Simulation summary

VMoN$_{2}$ (space group P6$_{3}$/mmc), +0.8% biaxial strain in the (0001) plane
functional: DFT-PBE
electronic DOS in a window of about ±0.2 eV centered on the Fermi energy: 0.322 states/eV per atom
energy relative to the unstrained structure: 2.541 meV per atom
mean in-plane stress (negative in compression): 5.475 GPa

AgAl (space group R$\bar{3}$m), +2.4% biaxial strain in the (0001) plane
functional: RPBE
electronic DOS in a window of about ±0.2 eV centered on the Fermi energy: 0.381 states/eV per atom
average Fermi velocity: 10.37 10⁵ m/s
energy relative to the unstrained structure: 8.632 meV per atom
mean in-plane stress (negative in compression): 3.175 GPa

La$_{2}$VAlO$_{6}$ (space group P4/mmm)
functional: DFT-PBEsol
mass per unit volume: 6.738 g/cm3
mean nearest-neighbour distance: 2.048 angstrom
lattice parameter a: 3.811 angstrom
lattice parameter c: 7.667 angstrom
average nearest-neighbor distance at the 6-coordinate V site: 1.928 angstrom

TiW$_{4}$ (space group C2/m), -0.75% uniaxial strain along [010]
functional: PET-OMat-S (machine-learned potential)
energy relative to the unstrained structure: 0.699 meV per atom
uniaxial tensile stress (negative in compression): -1.818 GPa

rock-salt VC (space group Fm-3m)
functional: optB88-vdW
atomic volume: 9.1 A^3/atom
experiment: volume 9.14 Å³/atom (diffraction)

Ge3S2Se (space group P-3m1)
functional: DFT-r2SCAN
wavenumber of the lowest-lying optical phonon at the Brillouin zone centre (negative if imaginary): -137.3 1/cm

Sc$_{2}$Ru$_{3}$Ni$_{3}$C$_{2}$ (space group P$\bar{4}$m2)
functional: PET-OMat-S (machine-learned potential)
formation energy from the elements: -0.31 eV per atom

ordered Ga$_{0.25}$Al$_{0.75}$N (space group Cm)
functional: HSE06@PBE
computed direct gap E$_{g}$,dir: 4.853 eV
experiment: Ga0.25Al0.75N (alloy, wurtzite, P63mc): band gap 5.25 eV (film, 300 K, deep-UV photoluminescence)